layered perovskite SRO214
functional: vdW-DF-cx
lattice parameter a: 3.842 angstrom
unit cell dimension c: 12.734 angstrom
experimental value: a = 3.87, c = 12.74 Å (K2NiF4 type)

dithorium trisulfide (Pnma)
functional: HSEsol
computed electronic band gap: 0.00 eV

dineodymium tritelluride (Pnma)
functional: B3LYP
mean atomic volume: 34.7 Å³/atom
experimental value: volume 31.72 Å³/atom (153 K, diffraction)

dodecacalcium hepta-aluminate (I-4), r2SCAN-optimized structure
functional: TASK
computed electronic band gap: 4.18 eV
experimental value: Ca12Al14O33 (I-43d): optical gap 5.0 eV (approximate value, undoped insulating)

MnP-type iridium monosilicide
functional: PET-OMat (a learned potential that was trained on PBE), at its own relaxed structure and not DFT's
E_f: -0.69 eV/atom
experimental value: formation enthalpy -134 kJ/mol (298 K)

ZrS3 (P21/m)
functional: MS2
remark: without LO-TO splitting
highest phonon wavenumber at q = 0 (without LO–TO splitting): 525 cm⁻¹
experimental value: highest zone-centre phonon 529 cm⁻¹ (298 K, Ag mode, Raman)

tetragonal tungsten silicide (I4/mmm)
functional: vdW-DF2
bulk modulus B_0: 176 GPa
experimental value: bulk modulus 222 GPa

zincite (zinc monoxide), geometry optimized at the r²SCAN+rVV10 level
functional: r²SCAN
ion-clamped dielectric constant: 4.35
experimental value: electronic permittivity 3.75 (wurtzite)

chromium germanium carbide MAX phase
functional: vdW-DF2
bulk modulus B_0: 139 GPa
experimental value: bulk modulus 169 GPa (anvil cell compression)

spinel CuS4V2
functional: optB88-vdW
longitudinal sound speed: 5.86 km/s
shear wave velocity: 2.87 km/s
Debye temperature: 373 K

lanthanum calcium oxoborate (Cm)
functional: r2SCAN+rVV10
atomisation energy per atom: 6.62 eV/atom

hexagonal hafnium diboride
functional: PBE+D3
E_f: -1.08 eV/atom
experimental value: formation enthalpy -334.7 kJ/mol, or -1.156 eV/atom (hexagonal, 298 K)

lithium zinc nitride (F-43m)
functional: BEEF-vdW
lattice parameter a: 4.951 angstrom
experimental value: a = 4.877 Å (C1_b, ordered)

Ag2RbS4Sb (P3221)
functional: HSEsol
lattice parameter a: 6.605 angstrom
unit cell dimension c: 16.555 angstrom
experimental value: a = 6.63, c = 16.7 Å (crystal structure determination)

zircon-type lutetium vanadate (I41/amd), r2SCAN-optimized structure
functional: r2SCANh
computed direct band gap: 4.19 eV
experimental value: band gap 3.8 eV (single crystal)

rutile manganous fluoride
functional: rev-vdW-DF2
remark: without LO-TO splitting
highest phonon wavenumber at q = 0 (without LO–TO splitting): 450 cm⁻¹
experimental value: highest zone-centre phonon 476 cm⁻¹ (polarized Raman scattering at room temperature)

zabuyelite (dilithium carbonate) (C2/c)
functional: LDA
E_f: -2.16 eV/atom
experimental value: formation enthalpy -1200 kJ/mol (thermochemical compilation)

defect chalcopyrite mercury gallium sulfide (I-4), r2SCAN-optimized structure
functional: DD-RSH-CAM with spin-orbit coupling
computed direct band gap: 3.12 eV
experimental value: smallest direct gap 2.84 eV (thiogallate, 300 K, optical)

TaV2 Laves phase (Fd-3m)
functional: PBE+D3
mean atomic volume: 14.6 Å³/atom
experimental value: volume 15.29 Å³/atom (diffraction)

zero-dimensional perovskite tetracesium lead hexabromide (R-3c)
functional: BLYP
mean atomic volume: 49.5 Å³/atom
experimental value: volume 42.84 Å³/atom (diffraction)

inverse spinel diiron nickel tetraoxide (Imma), structure optimized with r2SCAN+U
functional: G₀W₀@r2SCAN+U with spin-orbit coupling
computed electronic band gap: 2.74 eV

scheelite SrWO4 (I41/a)
functional: revPBE+D3
remark: of the electrons alone, at long wavelengths
refractive index: 1.86
optical birefringence: 0.0112
experimental value: refractive index 1.8618 (at 589 nm, in the basal plane)

monazite lanthanum(III) phosphate
functional: MS2
mean atomic volume: 12.8 Å³/atom
experimental value: volume 12.66 Å³/atom (diffraction)

empressite (AgTe)
functional: BEEF-vdW
mean atomic volume: 28.4 Å³/atom
experimental value: volume 25.74 Å³/atom (diffraction)